Computed values

Formula & Space group & System & Theory & Remark & Result & lab value \\
\hline
Hf$_{2}$IBr$_{6}$ & P-1, #2 & - & vdW-DF-cx & - & density 5.53 g cm⁻³; signed distance to the hull of all other phases (positive above) 24 meV/atom & - \\
+0.3%-strained Si:Ga with a doping concentration of 1×10¹⁷ cm⁻³ & - & - & effective-mass theory with HSE06 parameters and dopant level, in ionisation statistics & - & dopant freeze-out temperature 169 K & - \\
3R-moly disulfide & - & - & HSE06 & - & calculated energy band gap 1.4 eV & - \\
BaNiAs & Cmce, #64 & - & r²SCAN & - & density 6.16 g cm⁻³; signed distance to the hull of all other phases (positive above) -19 meV/atom; E$_{coh}$ 4.10 eV atom⁻¹ & - \\
WS$_{2}$–WSe$_{2}$ alloy (50% WSe$_{2}$) doped with Nb to 10^19.8 cm⁻³ and grown at 900 °C at anion share 0.7 & - & - & VASP (PBEsol with hybrid band edges) & - & log₁₀(p/cm⁻³) 18.82; supersaturation Δμ -0.466 eV & - \\
LaAg$_{2}$Si$_{2}$(103) surface & I4/mmm, #139 & - & GGA-PBE & - & work function φ 3.8 eV & - \\
InAs with 47% GaAs, doped with 10^19.3 cm⁻³ Zn, grown at 500 °C with anion share 0.2 and 10^−1 bar of hydrogen, annealed at 400 °C & - & - & VASP (PBEsol) & in holes, at the solubility limit & common logarithm of the doping limit per cubic centimetre 19.94 & - \\
strontium thioaluminate (SrAl$_{2}$S$_{4}$) & P4/nbm, #125 & - & r2SCAN+U ΔSCF, scaled to measurement & - & est. lowest Eu(II) 4f-to-5d transition energy in absorption 2.86 eV & - \\
LiBaPt$_{2}$Al$_{2}$ & P-3m1, #164 & - & r2SCAN+rVV10 & - & formation enthalpy -0.9 eV atom⁻¹ & - \\
LuNiSi3 & I4mm & - & r²SCAN & - & calculated energy band gap 0.0 eV & - \\
silicon (111) surface strained by −1% with hydrogen on two-thirds of its sites and chlorine on the rest & - & - & our DFT code (LDA) & - & grafting energy (ΔE$_{graft}$) -0.245 eV per site; IP 5.18 eV; EA 4.80 eV & - \\
IrTeI & P3m1, #156 & - & vdW-DF-cx & - & calculated direct band gap 0.96 eV & - \\
Zn$_{2}$HfTiN$_{4}$ & Pm, #6 & - & DD-RSH-CAM with spin-orbit coupling & - & calculated energy band gap 2.9 eV & - \\
L10 TiGa & P4/mmm, #123 & - & r2SCAN+rVV10 & - & density 6.38 g cm⁻³; signed distance to the hull of all other phases (positive above) -21 meV/atom; E$_{coh}$ 4.52 eV atom⁻¹; DOS(E$_{F}$) 0.60 per eV per atom & - \\
RhPtGe$_{2}$(101) surface & Pmn2$_{1}$, #31 & - & learned potential, on a structure that it relaxed and DFT didn't & - & H adsorption energy from a machine-learned potential (geometry optimized with that potential, not DFT) -0.26 eV; E$_{ads}$ of CH$_{3}$ (MLIP energy and geometry, no DFT relaxation) -0.03 eV; machine-learning force field (MLFF) ΔE$_{ads}$(H) − ΔE$_{ads}$(CH$_{3}$) after MLFF relaxation with no DFT refinement -0.24 eV & - \\
Cl–Si–O–Si(CH$_{2}$)(O)–F surface dimer (strain ε = +2%) & - & - & GGA-PBE & - & strain and steric energy 1.27 eV per dimer; ionization potential (IP) 5.56 eV & - \\
LiY$_{2}$Ru & P4/mmm, #123 & - & r2SCAN+rVV10 & - & density 5.04 g cm⁻³; signed distance to the hull of all other phases (positive above) 22 meV/atom; E$_{coh}$ 4.46 eV atom⁻¹; DOS(E$_{F}$) 0.56 per eV per atom & - \\
junction between aluminum and the (110) face of GaP & - & - & GGA-PBEsol & - & base-10 logarithm of the density of mid-gap states 14.36 per eV and cm²; work per unit area to separate the interface into two free surfaces 2.07 J m-2; slope parameter S 0.083 & - \\
HfAsS$_{4}$ & Pm, #6 & - & r2SCAN+rVV10 & - & density 4.62 g cm⁻³; E$_{coh}$ 4.53 eV atom⁻¹ & - \\
calcium monotelluride (CaTe) & P6$_{3}$/mmc, #194 & - & HSE06 & - & calculated energy band gap 2.4 eV & CaTe (Fm-3m): optical gap = 4.1 eV \\
Ir$_{5}$SiSb$_{2}$ & I4/mcm, #140 & - & r²SCAN & - & cell volume per atom 16 A^3/atom & - \\
MoCoP & Pnma & (111) surface & r²SCAN & - & surface formation energy 2.4 J m-2 & - \\
Ca$_{5}$Pd$_{2}$Ge & I4/mcm, #140 & interstitial H (H$_{\mathrm{i}}$) & r²SCAN & - & binding energy of an extra hydrogen atom to the host lattice 1.01 eV; relaxation volume of one H interstitial -3.8 Å^3; Δμ$_{tot}$ of the cell upon incorporation of a single H atom -0.36 Bohr magnetons & - \\
CsPt$_{2}$Si$_{2}$ & I4/mmm, #139 & - & GGA-PBE & - & density 7.50 g cm⁻³; signed distance to the hull of all other phases (positive above) 81 meV/atom; E$_{coh}$ 4.67 eV atom⁻¹; DOS(E$_{F}$) 0.49 per eV per atom & - \\
tetragonal SmCo2B2 & No. 139 & - & r²SCAN & 4f levels left out & calculated energy band gap 0.0 eV & - \\
thorium monophosphide (ThP) & Fm-3m, #225 & - & GGA-PBE & - & cell volume per atom 25 A^3/atom & volume = 24.80 Å³/atom (diffraction) \\
tetragonal calcium titanium trioxide perovskite & - & - & rev-vdW-DF2 & - & density 4.02 g cm⁻³; signed distance to the hull of all other phases (positive above) 20 meV/atom & CaTiO3 (perovskite, Pnma): density = 4.01 g/cm³ (specific gravity) \\
NaMoO2 & P-1 & - & r2SCAN+U & - & formation enthalpy -1.8 eV atom⁻¹ & - \\
NiPt$_{2}$Zn$_{3}$Sb$_{3}$ & P3m1, #156 & - & GGA-PBE & - & cell volume per atom 20 A^3/atom & - \\
Sr$_{2}$TeF$_{2}$ & I4/mmm, #139 & start: r²SCAN & G₀W₀@r2SCAN & - & smallest direct quasiparticle gap from G0W0 on top of r2SCAN 4.56 eV; difference between the direct and fundamental band gaps (G0W0 from r2SCAN) 0.35 eV & - \\
Cs & Fm-3m & (111) surface & r2SCAN+rVV10 & - & work function φ 2.1 eV & Cs (bcc, Im-3m): work function = 1.9 eV (single crystal, (111) face) \\
orthorhombic dicobalt phosphide & - & - & r²SCAN & - & largest atomic magnetic moment 1.23 Bohr magnetons; magnetisation μ$_{0M}$ 0.00 T; abs(P(E$_{F}$)) 0.0 %; energy by which FM order is favored over the best competing order -29 meV per magnetic atom & - \\